* ordered CdTe₀.₅S₀.₅ [P4/mmm]: DFT (PBEsol) volume 23.6 Å^3/atom
* R-phase bismuth ferrite, -3% biaxial strain in the (10-10) plane: MS2 (remark: not the ground state) largest local magnetic moment (spin contribution) 0.891 μB [expt.: unstrained BiFeO3 (R3c): ordered moment = 3.75 μB (for Fe)]
* Al5InP4As2 [Cm]: PET-OMat-S (machine-learned potential) formation energy from the elements -0.50 eV atom⁻¹
* high-temperature tetragonal niobium oxyphosphate, -3% biaxial strain in the (001) plane, other dimensions held: HSE06@PBE calculated min. direct gap 5.736 eV
* 2H-tungsten ditelluride [P6₃/mmc], -0.75% uniaxial strain along [1-100]: DFT (PBEsol) calculated bandgap energy 0.78 eV [expt.: WTe2 (6-layer polytype, Pmn21): band gap = 0.03 eV (film, doped, 2 layers, 10 K, ARPES)]
* CdH₂O₂ [P-3m1], +4.5% uniaxial strain along [11-20]: DFT-LDA hole effective mass (harmonic mean over directions) 1.050 m_0, strain energy Es 4.935 meV/atom, uniaxial stress (+ tensile, − compressive) 3.784 GPa
* lead zirconium tin oxide (Pb₂ZrSnO₆) [Pmm2]: DFT (PBE) effective mass of electrons 0.46 m_0
* ZnCdPbO3 [P4mm]: MACE-MPA-0 (machine-learned potential) (remark: doubtful: it includes the strain energy of another functional's geometry) formation energy from the elements -1.04 eV atom⁻¹
* ordered In₀.₂₅Ga₀.₇₅Se₀.₅S₀.₅ [P3m1], -1.5% biaxial strain in the (0001) plane: PBE+D4 volume 23.4 Å^3/atom
* ordered Sn₀.₅Si₀.₅O₂ [C2], +1.2% biaxial strain in the (010) plane: DFT (PBE) largest Si–ligand distance in the first coordination shell 1.634 Å, ε⊥ (normal to the (010) plane) -0.609 %
* Mo4SSe7 [P3m1], +2% biaxial strain in the (0001) plane: r2SCAN+D3(BJ) effective mass of electrons 0.62 m_0
* tetragonal perovskite BTO, +3.6% shear strain between [110] and [001]: DFT (PBEsol) (remark: doubtful: the cells may differ in a second way, such as a distortion that only some of them made, so their differences needn't come from the stated change) strain energy Es 4.179 meV/atom, τ_shear 3.626 GPa
* PdPt₃GeSi₃ [Pm], +3% biaxial strain in the (010) plane: PET-OMAD-S (machine-learned potential) strain energy Es 12.50 meV/atom, avg. in-plane stress (+ = tension) 4.333 GPa
* WSSe, atomically thin sheet, +3% uniaxial strain in its plane, at right angles to a shortest lattice vector: DFT (PBEsol) effective mass of electrons 0.35 m_0
* Pb2SSe [P4/nmm], +2.25% shear strain between [100] and [001]: rVV10 calculated min. direct gap 0.225 eV [expt.: unstrained PbS0.5Se0.5 (alloy, Fm-3m): band gap = 0.33 eV (300 K)]
* copper iron antimonide (Cu₃FeSb₂) [P4mm]: MACE-MPA-0 (machine-learned potential) formation energy from the elements 0.12 eV atom⁻¹